PBE+D3(BJ) run on orthorhombic BeBrI (Ima2, #46), biaxial ε∥ = -2.4%, (001) plane finished: volume = 30 Å³/atom
GFN1-xTB (tight binding) run on Ga2AlInAs3Sb (Pmm2), -3% biaxial strain in the (010) plane finished: volume = 24 Å³/atom
HSE06@PBE run on Al2Ga2P3As (Pm), at 1 GPa finished: theoretical band gap = 1.9 eV
LDA run on orthorhombic CFe3 (Pnma, #62), biaxial ε∥ = -0.75%, (100) plane finished: net moment = 1.3 μB/atom; vs experimental value: unstrained CFe3 (cementite, Pnma): saturation moment per atom 1.2 μB (291 K, average per Fe atom at 18 C)
PBEsol run on monoclinic H2KO3PS (Cm, #8), biaxial ε∥ = +1%, (100) plane finished: lowest optical phonon at the zone centre (negative if imaginary) = 79.21 cm⁻¹, mean electronic relative permittivity = 2.778, long-wavelength refractive index (mean over directions) = 1.667
TPSS run on Ta2Nb2ZrMoN6 (P-6) (remark: doubtful: it includes the strain energy of another functional's geometry) finished: energy of formation = -1.1 eV/atom
r2SCAN run on cubic BiRb3 finished: energy of formation = -0.5 eV/atom
PBE run on tetragonal Ba2FeNbO6 (P4/mmm, #123), FM state finished: theoretical band gap = 0.0 eV
PBEsol run on WMn (P4/mmm) finished: energy of formation = 0.1 eV/atom
PBE run on AlB2-type NbB2 (P6/mmm), at 5 GPa finished: resistivity times mean free path, ρλ (in the basal plane) = 6.030 10⁻¹⁶ Ω m², resistivity times mean free path, ρλ (along c) = 5.864 10⁻¹⁶ Ω m²
PBE run on orthorhombic Hf2VZr (Imm2, #44), (001) plane strained biaxially by +1%, remaining dimensions unchanged finished: mean distance to the nearest neighbour = 2.830 Å, shortest distance from Hf to its first shell of neighbours = 2.810 Å, longest distance from Hf to its first shell of neighbours = 3.551 Å
CHGNet 0.3.0 (machine-learned potential) run on orthorhombic HfO5W (Pmma, #51) (remark: without LO-TO splitting) finished: top optical phonon = 957 cm-1
PET-MAD-S 1.6 (machine-learned potential) run on trigonal Hg3Mg3Se2Te4 (P3m1, #156) finished: bulk modulus = 41 GPa
r2SCAN run on tetragonal O6Pb2SnTi (I4mm, #107), biaxial ε∥ = -0.8%, (001) plane finished: lattice constant a = 5.631 Å, lattice constant c = 8.173 Å, density = 8.676 g/cm³, mean distance to the nearest neighbour = 2.077 Å, shortest distance from O to its first shell of neighbours = 1.883 Å, longest distance from O to its first shell of neighbours = 2.098 Å
HSE06@PBE run on In2Ga2P3As (Pm) finished: theoretical band gap = 1.0 eV
PBEsol run on hexagonal CaLiP (P-62m, #189), (0001) plane strained biaxially by +2%, remaining dimensions unchanged finished: hole mass (harmonic mean over directions) = 0.319 m_e, energy relative to the unstrained cell = 5.054 meV/atom, mean in-plane stress, positive in tension = 2.231 GPa
r²SCAN+D3(BJ) run on monoclinic Ga3InSe4 (Cm, #8), biaxial ε∥ = +1.6%, (100) plane finished: theoretical smallest direct gap = 0.791 eV
rev-vdW-DF2 run on rhombohedral MoSTe (R3m, #160), biaxial ε∥ = +3.6%, (0001) plane finished: lowest optical phonon at the zone centre (negative if imaginary) = 156.6 cm⁻¹
PBEsol run on YScInN3 (P3m1) finished: lowest optical phonon at the zone centre (negative if imaginary) = 104.7 cm⁻¹, mean electronic relative permittivity = 9.396, long-wavelength refractive index (mean over directions) = 3.065
optB88-vdW run on TiSSe (P3m1), on the lattice of SnSSe finished: theoretical band gap = 0.2 eV
WC run on wurtzite TeZn (P63mc, #186) finished: volume = 28 Å³/atom; vs experimental value: volume 27.59 Å³/atom (diffraction)
r²SCAN+rVV10 run on TaMoSe3Te (P3m1) (remark: doubtful: it includes the strain energy of another functional's geometry) finished: energy of formation = -0.7 eV/atom
PBE run on monoclinic AsGa2P (Cm, #8), (001) plane strained biaxially by +4.5%, remaining dimensions unchanged finished: energy relative to the unstrained cell = 40.56 meV/atom, mean in-plane stress, positive in tension = 5.976 GPa
LDA run on rhombohedral Bi2GeSTe3 (R3m, #160) finished: shear modulus (Hill average) = 27.36 GPa, Young's modulus (Hill average) = 68.15 GPa, elastic constant C11 = 88.66 GPa, elastic constant C12 = 25.39 GPa, elastic constant C13 = 30.37 GPa, elastic constant C33 = 58.07 GPa